Calculated properties

| formula | symmetry | system | theory | remark | cell volume per atom [A^3/atom] | lab value |
|---|---|---|---|---|---|---|
| Ir4ErMg | #216 | - | SCAN+rVV10 | - | 16 | - |
| Cs4Au2PBi | Amm2 | - | HSE06 hybrid DFT | - | 41 | - |
| Ca2Sr2SiGe | P-4m2 | at 1.5 GPa | DFT-LDA | - | 31 | - |
| Ca4N2BrI | #166 | - | DFT (PBEsol) | - | 21 | - |
| Ti8C2N3 | #12 | (001) plane strained biaxially by +1.5% | DFT (PBEsol) | - | 12 | - |
| CuOI | #33 | - | r²SCAN+D3(BJ) | - | 25 | - |
| Al3Ga4N4As3 | #44 | - | PET-OMat-S (machine-learned potential) | - | 16 | - |
| Sr2FeNbO6 | C2/m | -1.2% uniaxial strain along [010] | r²SCAN+rVV10 | not the ground state | 12 | - |
| CH4N2S (thiocarbamide) | #14 | at 2 gigapascals | r²SCAN+D3(BJ) | - | 10 | CH4N2S (P21/c) at ambient pressure: volume 11.88 Å³/atom (diffraction) |
| Ni2Cu4SiGeO10 | #8 | +0.75% strain applied along the [001] axis | DFT (PBEsol) | doubtful | 11 | - |
| Al2SnSe | I-42d | at 4 GPa | WC | - | 25 | - |
| Pb2HgCa4 | #166 | - | PET-MAD-S 1.6 (machine-learned potential) | - | 32 | - |
| Ni4VHf3 | #123 | - | r2SCAN meta-GGA | doubtful | 15 | - |
| SiGeC2 | #156 | at 2 gigapascals | r2SCAN meta-GGA | - | 11 | - |
| Ba3Sc2HfO9 | P-3m1 | - | MACE-MPA-0 (machine-learned potential) | - | 15 | - |
| MnHf6AsP | #174 | ferromagnetically ordered | DFT (PBEsol) | - | 18 | - |